Computed values

FeB-type NiY (at 5 GPa) was studied in SCAN, where its mean density of states in a window of roughly ±0.2 eV centred on E<sub>F</sub> equals 0.663 states/eV per atom. monoclinic Pt<sub>4</sub>GeSi<sub>3</sub> (Pm) was studied in optB86b-vdW (remark: doubtful: it includes the strain energy of another functional's geometry), where its ΔE<sub>f</sub> equals -0.6 eV/atom. monoclinic Cu<sub>5</sub>Ni (C2/m) ((001) plane strained biaxially by +2%, remaining dimensions unchanged) was studied in PBEsol, where its mean density of states in a window of roughly ±0.2 eV centred on E<sub>F</sub> equals 0.429 states/eV per atom and its strain-induced change in total energy equals 8.181 meV atom⁻¹. monoclinic In<sub>2</sub>Sc<sub>2</sub>YN<sub>5</sub> (Cm) (-2% (001) biaxial strain) was studied in PBE (remark: doubtful), where its harmonic mean of the directional hole effective masses equals 0.479 m0 and its strain-induced change in total energy equals 11.66 meV atom⁻¹. tetragonal TlRbO (P4/nmm) was studied in PBEsol (remark: doubtful), where its static ε<sub>r</sub> equals 7. tetragonal GeSn<sub>5</sub>N<sub>8</sub> (I-4) was studied in PET-OMat-S (machine-learned potential), where its bulk elastic modulus equals 91 GPa. hexagonal AlInO<sub>3</sub> (P6<sub>3</sub>/mmc) was studied in PBEsol, where its bulk elastic modulus equals 197 GPa. Within r²SCAN+rVV10, MoVS2Te2 (P3m1) is found to have a magnetic moment per atom of 0.2 μB per atom. orthorhombic InVO<sub>4</sub> (indium orthovanadate) (Cmmm) was studied in r2SCAN, where its volume per atom equals 11 Å³ per atom. In experiments on InVO4 (Cmcm), the volume is 13.53 Å³/atom (diffraction). V2CO (P-6m2) was studied in SevenNet-0 (machine-learned potential) (remark: doubtful: it relaxed to a cell whose proportions differ from the given one's by over 8%), where its lowest zone-center optical phonon frequency (negative if imaginary) equals -301.9 cm-1. Within PBE, GaAl3O6 (R-3) (+2% uniaxial strain along [11-20]) is found to have a mean transverse strain ε<sub>trans</sub> of -0.478 %. Within r2SCAN, cubic WNiSrBaO<sub>6</sub> (F-43m) (uniaxial [001] strain of +1.6%) is found to have a volume per atom of 13 Å³ per atom.